Computed values

- Ca2HfPbO6 (P21/c): HISS electron effective mass m* 0.57 m₀
- Sn3Si2 (Cm), neutral Sn vacancy (site 5 of 6), 30-atom cell: r2SCAN+SOC DOS near E<sub>F</sub> (about ±0.4 eV) 0.229 states/eV per atom
- TiNi3Al6 (Amm2): DFT (r2SCAN) computed VBM–CBM gap 0.00 eV
- Ag<sub>3</sub>Pd<sub>4</sub>Te (I4/mmm): hybrid DFT (HSE06) DOS near E<sub>F</sub> (about ±0.4 eV) 0.341 states/eV per atom
- IrLa<sub>6</sub>O<sub>12</sub> (R-3), neutral La-site vacancy (VLa), 38-atom supercell: DFT (r2SCAN) mean outward displacement of first-shell atoms from the defect site 0.278 Å, maximum host-atom displacement 0.703 Å
- D03 GaFe<sub>3</sub> (Fm-3m), As atom occupying a Fe lattice site (AsFe) (next to 4 Fe and 4 Ga), 1/24 substitution: DFT (r2SCAN) unit-cell parameter a 5.824 Å, ⟨d<sub>NN</sub>⟩ (dopant site, 8-fold coordination) 2.598 Å, atomic volume change ΔΩ/Ω<sub>0</sub> 1.520 %
- Fe3Ni7 (C2/m): DFT (LDA) net spin moment 1.26 μB/atom [observed: Fe0.3Ni0.7 (alloy, Fm-3m): saturation moment per atom = 1.26 μB (magnetisation)]
- Zn<sub>2</sub>Ag<sub>2</sub>SrBa (P-3m1): r2SCAN+SOC DOS near E<sub>F</sub> (about ±0.2 eV) 0.607 states/eV per atom
- CdK<sub>2</sub>N<sub>12</sub> (C2/m), neutral N-site vacancy (VN) (site 5 of 6), 45-atom supercell: DFT (r2SCAN) net magnetic moment of the simulation cell (spin only) 1 Bohr magnetons, maximum local spin moment 0.166 Bohr magnetons
- BiScS<sub>2</sub>, (010)-oriented slab, thickness ≈ 7 Å, indexed as {11-20} in the underlying hexagonal cell, Y substituted for the outermost Sc: DFT (r2SCAN) electron affinity χ 3.30 eV
- Hf4CoZn (P4/mmm): DFT (r2SCAN) aggregate shear-wave velocity V<sub>S</sub> 2.304 km/s, Debye temperature derived from elastic moduli 287.9 K
- Mn3Pd7 (C2/m): MACE-MPA-0 (machine-learned potential) (remark: not the ground state) average volume per atom 15.4 Å³ per atom
- TiS (P63/mmc), Ru substituting for Ti, 1 in 18: DFT (r2SCAN) substitution energy 2.84 eV
- Al<sub>3</sub>ZnNb<sub>2</sub> (P6<sub>3</sub>/mmc): r2SCAN+SOC average volume per atom 15.4 Å³ per atom
- Bi<sub>2</sub>NiO<sub>6</sub> (P4<sub>2</sub>/mnm): PBEsol+SOC (remark: doubtful) maximum local spin moment 0.802 Bohr magnetons
- CuPt<sub>6</sub>Fe (Fm-3m), neutral antisite Fe on the Cu sublattice (FeCu), 32-atom simulation cell, with respect to the elemental phases: DFT (r2SCAN) (remark: not the ground state) energy of formation -0.88 eV
- Si2GeSn (P2/m), (100) surface, 13.3 Å film, hydrogen-capped: DFT (PBEsol) ionisation energy 4.01 eV
- Ga<sub>2</sub>IrLi (Fm-3m), Sn atom occupying a Ga lattice site (SnGa), 1/16 substitution: DFT (r2SCAN) DOS near E<sub>F</sub> (about ±0.4 eV) 0.394 states/eV per atom
- Pd<sub>2</sub>CaPAs(100) surface (I4mm), 6.3-Å-thick slab: WC DOS near E<sub>F</sub> (about ±0.2 eV) 0.374 states/eV per atom
- hexagonal gadolinium oxide(0001) surface, 17.5-Å-thick slab: DFT (r2SCAN) electron affinity χ 1.88 eV [observed: Gd2O3 (Ia-3): electron affinity = 2.5 eV]
- Co<sub>4</sub>V<sub>4</sub>Si<sub>3</sub>Ge (P-43m): DFT (PBEsol) Hill shear modulus 108.1 GPa, aggregate Young's modulus Y (VRH) 276.1 GPa, highest zone-center phonon frequency of the computed cell 405.1 cm⁻¹, E<sub>mix</sub> (ref. VCoSi and VCoGe, both F-43m) 0.513 meV atom⁻¹, ν (Hill average) 0.277, polycrystalline longitudinal elastic wave velocity v<sub>l</sub> 7.428 km/s
- Zr6Pb2O (P4/mnc), neutral O interstitial, 36-atom cell, from the pure elements: DFT (r2SCAN) energy of formation -3.02 eV
- In<sub>3</sub>AuCo(11-20) surface (P3m1), 9.0-Å-thick slab: DFT (r2SCAN) work function 4.42 eV
- AlMnCa<sub>2</sub>O<sub>5</sub> (Cm), Si atom occupying an Al lattice site (SiAl), 1/4 substitution: DFT (r2SCAN) DOS near E<sub>F</sub> (about ±0.4 eV) 0.035 states/eV per atom, DOS spin polarization near E<sub>F</sub> 99.91 %, net magnetic moment of the simulation cell (spin only) 17 Bohr magnetons, maximum local spin moment 3.618 Bohr magnetons
- SnV<sub>3</sub>O<sub>8</sub> (P1), Ga atom occupying a vanadium lattice site (Ga<sub>V</sub>) (site 3 of 3), 1/9 substitution: HISS computed widest gap in the density of states around E<sub>F</sub> 3.527 eV, computed energy gap between occupied and unoccupied states 3.527 eV, net magnetic moment of the simulation cell (spin only) 7 Bohr magnetons, maximum local spin moment 0.854 Bohr magnetons
- Cu<sub>6</sub>Pd (P4/mmm): DFT (PBEsol) computed VBM–CBM gap 0.00 eV
- Mo<sub>4</sub>W<sub>3</sub>Ta<sub>4</sub>(110) surface (C2/m), 8.9-Å-thick slab: hybrid DFT (HSE06) (remark: doubtful: it includes the strain energy of another functional's geometry) surface energy σ 3.34 J m⁻²
- LaHCl2 (P63/mmc), neutral La vacancy, 32-atom cell: HSE06+D3(BJ) computed widest gap in the density of states around E<sub>F</sub> 2.569 eV, computed energy gap between occupied and unoccupied states 2.569 eV, net magnetic moment of the simulation cell (spin only) 1 Bohr magnetons, maximum local spin moment 0.484 Bohr magnetons
- ZnTi<sub>8</sub> (I4/mmm): hybrid DFT (HSE06) DOS near E<sub>F</sub> (about ±0.2 eV) 0.648 states/eV per atom
- L12 AgPt<sub>3</sub> (Pm-3m), Ti atom occupying an Ag lattice site (TiAg), 1/8 substitution: DFT (PBEsol) DOS near E<sub>F</sub> (about ±0.4 eV) 0.850 states/eV per atom
- Zn<sub>3</sub>BeTe<sub>4</sub> (P3m1), Cl atom occupying a Te lattice site (ClTe) (site 3 of 4), 1/16 substitution: r2SCANh computed widest gap in the density of states around E<sub>F</sub> 1.373 eV, computed energy gap between occupied and unoccupied states 0.000 eV
- Na<sub>2</sub>KCsTe<sub>2</sub> (P4mm), neutral Ne interstitial defect (Ne<sub>i</sub>), 24-atom simulation cell, with respect to the elemental phases: hybrid DFT (HSE06) (remark: doubtful: it includes the strain energy of another functional's geometry) energy of formation 0.31 eV